Ba2AlNbO6 (P4/mmm) by GW (G0W0 from PBE) -> calculated smallest direct gap 2.312 eV
K2TeCl3I3 (No. 160) by PBE0@PBE -> calculated smallest direct gap 3.456 eV
rutile SnO2 (No. 136), biaxially strained by +2.4% in the (110) plane by PBE -> lowest optical phonon at the zone centre (negative if imaginary) 122.5 cm⁻¹
trigonal Te (No. 152), at 4.5 GPa by vdW-DF-C09 (remark: without LO-TO splitting) -> top optical phonon 139 cm⁻¹ [experiment: Te (P3221) at ambient pressure: highest zone-centre phonon 142 cm⁻¹ (Raman)]
Al8Te2Se3S3 (P3m1) by r²SCAN+rVV10 (remark: doubtful: it includes the strain energy of another functional's geometry) -> energy of formation -0.76 eV per atom
rock-salt TiN (Fm-3m) by WC -> density of states within about 0.2 eV of the Fermi level 0.422 states/eV per atom, mean Fermi velocity 7.066 10⁵ m/s
BaZn (No. 221) by PBE -> bulk modulus 21 GPa
Ru3Pt2Ni3 (No. 99) by PET-OMat-S (machine-learned potential) -> elastic constant C44 151.2 GPa
VO2(B), uniaxial strain ε = -1% along [100] by MACE-MPA-0 (machine-learned potential) -> volume 12.0 Å³ per atom [experiment: unstrained VO2 (C2/m): volume 11.42 Å³/atom (diffraction)]
Sc2InN3 (C2/m), +1.8% shear strain between [010] and [001] by PET-OMat-S (machine-learned potential) -> energy relative to the unstrained cell 1.439 meV/atom, shear stress 2.088 GPa
RhRu2Ag (No. 156), lattice fixed to that of RhCo2Ag by AM05 -> density of states within about 0.2 eV of the Fermi level 0.964 states/eV per atom, mean Fermi velocity 3.987 10⁵ m/s
Pd2RuCoGe2 (No. 187) by PBEsol -> density of states within about 0.2 eV of the Fermi level 0.823 states/eV per atom, spin polarisation near the Fermi level -13.01 %
ordered Si0.5Ge0.125Sn0.375 (No. 8), uniaxial strain ε = -2% along [100] by r2SCAN -> volume 25.2 Å³ per atom
ordered Ge0.75Si0.25 (No. 186), +3% shear deformation between [0001] and [1-100] by GW (G0W0 from PBE) (remark: doubtful: the step to a band edge, which was taken from another method's bands, may not hold here) -> calculated smallest direct gap 0.666 eV
CoPt2NiSi4 (No. 6) by SevenNet-l3i5 (machine-learned potential) -> energy of formation -0.62 eV per atom
Ag2PtF6 (No. 164) by HSE06 -> calculated smallest direct gap 4.106 eV